{"compound": "MgTmMnSn2", "space_group": "P4/nmm", "method": "GGA-PBE", "lattice constant a [Å]": 4.367, "lattice constant c [Å]": 25.35}
{"compound": "Co2Mn2O7", "space_group": "Fdd2", "method": "PBE+U", "lattice constant a [Å]": 8.659, "lattice constant b [Å]": 19.49, "lattice constant c [Å]": 6.625}
{"compound": "Ba2ZrSnO6", "space_group": "P4/mmm, tetragonal", "system": "at a pressure of 8 GPa", "method": "GGA-PBEsol", "lattice constant a [Å]": 5.783, "lattice constant c [Å]": 4.117, "density [g/cm³]": 7.003, "mean distance to the nearest neighbour [Å]": 2.213, "mean distance from the Sn site to its 6 nearest neighbours [Å]": 2.043}
{"compound": "GeSi3O8", "space_group": "P-4, tetragonal", "method": "GGA-PBE", "lattice constant a [Å]": 5.005, "lattice constant c [Å]": 7.462, "density [g/cm³]": 2.531, "mean distance to the nearest neighbour [Å]": 1.639}
{"compound": "B3 aluminum phosphide", "method": "GGA-PBE", "lattice constant a [Å]": 5.505, "density [g/cm³]": 2.307, "mean distance to the nearest neighbour [Å]": 2.384, "shortest distance from Al to its first shell of neighbours [Å]": 2.384, "longest distance from Al to its first shell of neighbours [Å]": 2.384, "experiment": "a = 5.451 Å (sphalerite, 298 K), density = 2.4 g/cm³ (cubic, 300 K)"}
{"compound": "TaNbP2", "space_group": "Pc, monoclinic", "system": "-1% biaxial strain parallel to (001)", "method": "GGA-PBEsol", "lattice constant a [Å]": 4.641, "lattice constant b [Å]": 4.641, "lattice constant c [Å]": 6.152, "density [g/cm³]": 9.088, "mean distance to the nearest neighbour [Å]": 2.506, "shortest distance from Ta to its first shell of neighbours [Å]": 2.505}
{"compound": "GeFe2O4", "space_group": "Fd-3m", "system": "-1.6% uniaxial strain along [111]", "method": "GGA-PBE", "lattice constant a [Å]": 8.444, "density [g/cm³]": 5.482, "mean distance to the nearest neighbour [Å]": 1.893, "shortest distance from O to its first shell of neighbours [Å]": 1.801, "longest distance from O to its first shell of neighbours [Å]": 1.801, "mean transverse strain [%]": 0.629, "experiment": "unstrained GeFe2O4 (Fd-3m): a = 8.413 Å (single crystal, single-crystal structure determination); unstrained GeFe2O4 (spinel, Fd-3m): density = 5.55 g/cm³"}
{"compound": "Li4TeO5", "space_group": "P-1, triclinic", "system": "-1.5% biaxial strain parallel to (010)", "method": "GGA-PBEsol", "lattice constant a [Å]": 5.034, "lattice constant b [Å]": 5.206, "lattice constant c [Å]": 7.650, "density [g/cm³]": 4.347, "mean distance to the nearest neighbour [Å]": 1.961, "shortest distance from Li to its first shell of neighbours [Å]": 1.994, "experiment": "Li4TeO5 (P-1): a = 5.098, b = 5.175, c = 7.749 Å (on the paper's own axes)"}
{"compound": "Cd2SSe", "space_group": "P3m1, trigonal", "method": "GGA-PBEsol", "lattice constant a [Å]": 4.217, "lattice constant c [Å]": 13.76, "density [g/cm³]": 5.264, "mean distance to the nearest neighbour [Å]": 2.564}
{"compound": "GeSi2O6", "space_group": "C222, orthorhombic", "system": "+0.8% axial strain in the [001] direction", "method": "GGA-PBE", "lattice constant a [Å]": 5.153, "lattice constant b [Å]": 9.068, "lattice constant c [Å]": 5.744, "density [g/cm³]": 2.782, "mean distance to the nearest neighbour [Å]": 1.638, "shortest distance from O to its first shell of neighbours [Å]": 1.621}
{"compound": "L12 Pt3Sn", "space_group": "Pm-3m", "system": "at 2 GPa", "method": "r²SCAN", "lattice constant a [Å]": 4.018, "density [g/cm³]": 18.02, "mean distance to the nearest neighbour [Å]": 2.841, "shortest distance from Pt to its first shell of neighbours [Å]": 2.841, "longest distance from Pt to its first shell of neighbours [Å]": 2.841, "change in volume [%]": -0.870, "experiment": "Pt3Sn (L1_2, Pm-3m) at ambient pressure: a = 4.01 Å (298 K)"}
{"compound": "Fe4Co2PtNi", "space_group": "C2/m, monoclinic", "method": "GGA-PBE", "lattice constant a [Å]": 8.927, "lattice constant b [Å]": 5.134, "lattice constant c [Å]": 4.450, "density [g/cm³]": 10.24, "mean distance to the nearest neighbour [Å]": 2.535, "β of the conventional cell [°]": 108.9}